Computed values

Q: What does r2SCAN give for Sr23Si8TeO40 [P2]?
A: The cell volume per atom is 14.6 Å3/atom.

Task: estimate the r2SCAN result for orthorhombic BaY5O8 [Pmn2_1, no. 31].
Answer: elastic shear modulus 68 GPa and tensile modulus 174 GPa

Task: estimate the the study of a defect (r²SCAN, against HSE06's band edges) result for a hydrogen interstitial (H_i) in cubic InAl3Sb4 [P-43m, no. 215].
Answer: defect formation energy for a midgap Fermi level, minimized over the allowed atomic chemical potentials 1.79 eV

Q: What does HSE06 give for orthorhombic CsRbGa2O(BO3)2 [C222_1, no. 20]?
A: The calculated E_gap is 5.33 eV.

Task: estimate the HSE06 result for CdSc2Te4 [Fd-3m].
Answer: calculated E_gap 0.52 eV

Task: estimate the the study of doping limits (r²SCAN, against HSE06's band edges) result for trigonal Sr3Ga3Ge2TaO14 [P321, no. 150].
Answer: n-type Fermi-level pinning position below the conduction band edge 1.19 eV and E_F − E_V at the p-type doping limit 2.05 eV

Task: estimate the HSE06 result for hexagonal NaSnP [P6_3mc, no. 186].
Answer: calculated E_gap 1.06 eV
In experiments on NaSnP (P63mc), the band gap is 0.95 eV (powder, diffuse reflectance).

Task: estimate the r2SCAN result for cubic Mn3GaC [Pm-3m, no. 221].
Answer: calculated E_gap 0.00 eV

Task: estimate the r²SCAN+rVV10 result for the (110) surface of RuTeS [P213].
Answer: surface formation energy 1.45 J/m2

Q: What does r2SCAN give for a native oxygen interstitial (O_i) in orthorhombic Cs5SbO5 [Pna2_1, no. 33]?
A: The binding energy of a single interstitial O atom is 1.19 eV, the ΔV on adding one O atom is 32.4 Å³ and the M_tot(host cell + one O atom) − M_tot(host cell) is 0.00 μB.

Q: What does PBEsol give for tetragonal Hf3Ge [I-4, no. 82]?
A: The total magnetic moment per atom is 0.00 μB per atom.

Q: What does HSE06 give for trigonal In11Ga12Sn2P23 [P3m1, no. 156]?
A: The total magnetic moment per atom is 0.00 μB per atom.

Task: estimate the r2SCAN result for trigonal Y3O2 [P-3m1, no. 164].
Answer: cell volume per atom 20.7 Å3/atom

Task: estimate the r²SCAN+rVV10 result for monoclinic AlTi2Se4 [C2/m, no. 12].
Answer: heat of formation -1.17 eV atom⁻¹

Q: What does r2SCAN give for rhombohedral Ti5Si [R32, no. 155]?
A: The total magnetic moment per atom is 0.00 μB per atom.

Task: estimate the G₀W₀@r²SCAN result for monoclinic AgBO2 [Cc, no. 9] (start: r²SCAN).
Answer: smallest direct energy gap from single-shot GW with r²SCAN orbitals and eigenvalues 3.48 eV and G₀W₀/r²SCAN gap difference E_g(direct) − E_g(fundamental) 0.07 eV

Q: What does r2SCAN give for rhombohedral ScHgB [R-3m, no. 166]?
A: The calculated E_gap is 0.00 eV.

Task: estimate the r2SCAN result for Pt2SnGe2 [P63/mmc].
Answer: total magnetic moment per atom 0.00 μB per atom

Q: What does r²SCAN+rVV10 give for rhombohedral Ag3InF6 [R-3, no. 148]?
A: The elastic shear modulus is 11 GPa and the tensile modulus is 29 GPa.

Q: What does RPBE give for the (0001) beta-WSi2 surface?
A: The DFT (RPBE) adsorption energy for N* is -0.85 eV.

Q: What does r2SCAN give for orthorhombic Mn2Co2Ni2SnGe [Amm2, no. 38]?
A: The cell volume per atom is 12.9 Å3/atom.

Q: What does r²SCAN+rVV10 give for trigonal Zr6HgAl6C9Sb2 [P-3m1, no. 164] (remark: with spin-orbit coupling)?
A: The energy relative to competing phases is 31 meV per atom.

Task: estimate the r2SCAN result for orthorhombic AlSi4C4N [Pmc2_1, no. 26].
Answer: heat of formation -0.55 eV atom⁻¹

Task: estimate the r²SCAN+rVV10 result for trigonal CsTi3Pb2Bi3 [P-3m1, no. 164].
Answer: theoretical density 7.91 g/cm³, energy relative to competing phases 25 meV per atom, cohesive energy (E_coh) 3.56 eV atom⁻¹ and electronic density of states at the Fermi level N(E_F) 0.45 per eV per atom